Calculated properties

As measured, Si0.5Ge0.5 (diamond-type random alloy, Fd-3m) has a highest zone-centre phonon of 490 cm⁻¹ (film, 300 K, Raman scattering). Within rSCAN, SiGe in Pmma (-1% biaxial strain in the (010) plane) (remark: without LO-TO splitting) is found to have a top optical phonon of 500 cm⁻¹. Within DFT-PBE, TaZr₂TiSi₄ in Pmm2 (+0.8% uniaxial strain along [010]) is found to have a volume of 16.7 Å³ per atom. CrWB₈ in C2/m was studied in DFT (LDA) (remark: doubtful: it includes the strain energy of another functional's geometry), where its energy of formation equals -0.23 eV per atom. Measurements on GaN (P63mc) find a volume of 11.52 Å³/atom (diffraction). wurtzite GaN in P63mc was studied in Tersoff (force field), where its volume equals 11.4 Å³ per atom. Within HSE06@PBE, GaInS₂ in R3m (on the lattice of InGaSe2) is found to have a theoretical smallest direct gap of 1.094 eV. FeCo2Ni in P4mm was studied in WC, where its density of states within about 0.2 eV of the Fermi level equals 0.862 states/eV per atom, its mean Fermi velocity equals 3.306 10⁵ m/s, its spin polarisation near the Fermi level equals -57.07 % and its largest spin moment on one atom equals 2.576 μB. Within SevenNet-l3i5 (machine-learned potential), NbTi₃HfN₅ in R3m is found to have a volume of 10.3 Å³ per atom. Within DFT-PBEsol, In₂Cu₃Ag₃ in Pmm2 is found to have a density of states within about 0.2 eV of the Fermi level of 0.338 states/eV per atom. ZnCdO₂ in P4̄m2 (-0.75% uniaxial strain along [100]) was studied in revPBE+D3, where its volume equals 14.6 Å³ per atom. cesium hexafluoroarsenate in R3̄ was studied in DFT (r2SCAN), where its volume equals 17.0 Å³ per atom. MoNbSe₃Te in P3m1 was studied in rev-vdW-DF2, where its density equals 6.849 g/cm³, its mean distance to the nearest neighbour equals 2.608 Å, its lattice constant a equals 3.428 Å, its lattice constant c equals 26.37 Å and its mean distance from the Nb site to its 6 nearest neighbours equals 2.645 Å. Within LAK, HfZrSrBaO₆ in F4̄3m is found to have a volume of 14.7 Å³ per atom. When HfTiO4 (orthorhombic, Pbcn) is measured, the optical gap is 3.42 eV (film, as deposited, indirect allowed transition, XPS Hf:Ti 0.48:0.52, optical absorption). hafnium titanate in I4̄m2 (+1% biaxial strain in the (001) plane) was studied in GW (G₀W₀@PBE), where its theoretical band gap equals 3.87 eV. Within SevenNet-0 (machine-learned potential), yttrium orthoaluminate in R32 (remark: without LO-TO splitting) is found to have a top optical phonon of 674 cm⁻¹. PbSnSSe in R3m (-0.8% biaxial strain in the (0001) plane) was studied in PET-MAD-S 1.6 (machine-learned potential), where its energy relative to the unstrained cell equals 0.762 meV/atom and its mean in-plane stress, positive in tension equals -0.554 GPa. Within DFT (LDA), WSSe in P-6m2 (+2% biaxial strain in the (0001) plane) is found to have a hole mass (harmonic mean over directions) of 0.637 m_e.